DFT results

Crystal & Symmetry & System & Method & Remark & Result & measured \\
\hline
hafnium manganese antimonide Hf$_5$MnSb$_2$ & I4/mcm & (101) surface, 7.3 Å film & r2SCAN & doubtful & electronic density of states near the Fermi level (within about 0.2 eV) 0.758 states/eV per atom; spin polarisation near the Fermi level 16.61 %; highest spin moment of any atom 1.971 Bohr magnetons & - \\
Ca-Ag compound Ca$_2$Ag & Pnma & Ca$_\text{Ag}^{×}$, 24-atom cell, Ca-rich & PET-OMat-S (machine-learned potential) & - & E$_{form}$ 0.94 eV & - \\
BaCu$_2$GeS$_4$ & P3$_1$21 & As$_\text{S}$ (site 1 of 2), 1 in 36 & HSE12 & - & computed widest band gap in the vicinity of the Fermi level 1.376 eV; net magnetic moment of the simulation cell (spin only) 1 Bohr magnetons; highest spin moment of any atom 0.291 Bohr magnetons & undoped BaCu2GeS4 (P3121): band gap 2.49 eV (UV-vis diffuse reflectance) \\
D019 MoIr$_3$ & - & Sr$_\text{Mo}$, 1 in 6 & TPSS & - & electronic density of states near the Fermi level (within about 0.4 eV) 0.554 states/eV per atom & - \\
SrPtIn & P-62m & - & PBEsol & - & electronic density of states near the Fermi level (within about 0.2 eV) 0.557 states/eV per atom & - \\
IrAl3 & P42/mnm & (100) surface, 9.8 Å film & HSE06 & - & electronic density of states near the Fermi level (within about 0.2 eV) 0.331 states/eV per atom & - \\
MgB2GeO6 & R-3 & - & SevenNet-l3i5 (machine-learned potential) & - & C$_{44}$ 61.54 GPa; ν$_{VRH}$ 0.244 & - \\
Ba$_2$PI & R$\bar{3}$m & - & vdW-DF3-opt2 & - & conduction-band effective mass 0.47 m_e & - \\
zirconium oxide Zr$_2$O & P$\bar{3}$m1 & (11$\bar{2}$0) surface, 8.2 Å film & r²SCAN+rVV10 & - & workfunction 3.07 eV & - \\
VHg2Ga & P4/mmm & - & PBEsol & - & V/N 17.3 Å³/atom & - \\
EuCdSn & P63mc & (10-10) surface, 16.9 Å film & HISS & doubtful: it includes the strain energy of another functional's geometry & surface energy σ 1.14 J m⁻² & - \\
WPd4Au & Pmmm & - & r2SCAN & - & electronic density of states near the Fermi level (within about 0.4 eV) 0.545 states/eV per atom & - \\
Sc-Pd-Cu compound Sc$_3$Pd$_2$Cu & P4/mmm & - & optB86b-vdW & doubtful: it includes the strain energy of another functional's geometry & formation energy per atom -0.70 eV atom⁻¹ & - \\
L10 TiAl & - & - & TM & - & electronic density of states near the Fermi level (within about 0.4 eV) 0.889 states/eV per atom & - \\
tantalum tungsten molybdenum sulfide TaW$_2$MoS$_8$ & P1 & Va$_\text{S}^{×}$ (site 6 of 8), 24-atom cell, from the pure elements & PET-OMat-S (machine-learned potential) & doubtful: it includes the strain energy of another functional's geometry & E$_{form}$ 2.84 eV & - \\
Mn-Fe-Ni compound MnFe$_4$Ni & Amm2 & (010) surface, 7.1 Å film & LDA & doubtful: it includes the strain energy of another functional's geometry & surface energy σ 3.24 J m⁻² & - \\
Fe-Co compound FeCo$_2$ & R3m & Al$_\text{Co}$ (16-fold site), 1 in 16 & PBEsol+DMFT & - & largest long-lived d-shell local moment in the paramagnetic state 2.429 Bohr magnetons; max. instantaneous d moment 2.717 Bohr magnetons & - \\
Ta2Nb3CN4 & P-6m2 & Zr substituting for Nb (site 2 of 2), 1 in 12 & PET-OMAD-S (machine-learned potential) & - & substitutional energy -0.60 eV & - \\
V-Co compound V$_3$Co$_7$ & C2/m & (100) surface, 6.2 Å film & MEAM (force field) & - & surface energy σ 2.36 J m⁻² & - \\
Mn-Fe-Co-Ni compound MnFe$_8$Co$_3$Ni$_4$ & P4mm & Ge$_\text{Ni}$ (site 4 of 4), 25% Ge & r2SCAN & - & electronic density of states near the Fermi level (within about 0.4 eV) 0.729 states/eV per atom; spin polarisation near the Fermi level -45.14 %; highest spin moment of any atom 2.936 Bohr magnetons & - \\
ScInCrWO8 & P3m1 & - & r2SCAN & - & computed band gap 1.72 eV & - \\
HfVS2Se2 & C2/m & - & r²SCAN+SOC & - & net spin moment 0.18 μB/atom & - \\
calcium cobalt palladium germanide CaCoPdGe$_2$ & I$\bar{4}$m2 & (100) surface, 4.1 Å film & HSE06 & doubtful & workfunction 4.11 eV & - \\
ordered Ge$_{0.75}$Si$_{0.25}$ & Pmm2 & As$_\text{Ge}$ (next to 4 Ge), 1 in 24 & MACE-MPA-0 (machine-learned potential) & - & substitutional energy 0.01 eV & - \\